Formula & Symmetry & System & Theory & Remark & Result & observed \\
\hline
Pd3Pt2NiGe3 & Pm, no. 6 & - & MACE-MPA-0 (machine-learned potential) & - & volume 15 Å³/atom & - \\
SiNbCN & P4/mmm & - & MACE-MPA-0 (machine-learned potential) & - & elastic constant C44 43.44 GPa; Poisson's ratio (Hill average) 0.354; longitudinal speed of sound in a polycrystal 7.780 km/s; transverse speed of sound in a polycrystal 3.700 km/s; elastic Debye temperature 563.0 K & - \\
CdF2 & P3121, no. 152 & - & PET-OMat-S (machine-learned potential) & - & volume 14 Å³/atom & CdF2 (Fm-3m): volume = 13.03 Å³/atom (diffraction) \\
A15 Nb3Al & Pm-3n & - & DFT-PBEsol & - & volume 17 Å³/atom & - \\
ordered Sn0.125Si0.875 & Amm2, no. 38 & (001) plane strained biaxially by -2% & CHGNet 0.3.0 (machine-learned potential) & - & energy relative to the unstrained cell 3.211 meV/atom; mean in-plane stress, positive in tension -1.139 GPa & - \\
ordered Ta2.5Nb0.5VC4 & P2/m, no. 10 & +1.5% axial strain in the [100] direction & PET-MAD-S 1.6 (machine-learned potential) & - & energy relative to the unstrained cell 2.501 meV/atom; uniaxial stress, positive in tension 5.034 GPa & - \\
SnGe2 & P-6m2, no. 187 & - & GFN1-xTB (tight binding) & - & volume 27 Å³/atom & - \\
CdHg5Te6 & C2, no. 5 & (001) plane strained biaxially by +2% & GLLB-SC & - & hole mass (harmonic mean over directions) 0.695 m_e & - \\
WTiSe2Te2 & P-6m2 & +0.5% biaxial strain in the (0001) plane & rev-vdW-DF2 & - & energy relative to the unstrained cell 0.539 meV/atom; mean in-plane stress, positive in tension 0.748 GPa & - \\
L11 CoPt & R-3m, no. 166 & - & DFT-r2SCAN & doubtful: it includes the strain energy of another functional's geometry & energy relative to the CsCl type structure -44.33 meV/atom & - \\
TiVO4 & Pmmm, no. 47 & (001) plane strained biaxially by -0.5% & DFT-PBE & - & lattice constant a 2.895 Å; lattice constant b 6.501 Å; lattice constant c 6.555 Å; density 4.382 g/cm³; mean distance to the nearest neighbour 1.935 Å; shortest distance from Ti to its first shell of neighbours 1.929 Å & - \\
Ag2Cu3NiSi2 & R3m, no. 160 & at 3 gigapascals & DFT-r2SCAN & - & density of states within about 0.2 eV of the Fermi level 0.308 states/eV per atom & - \\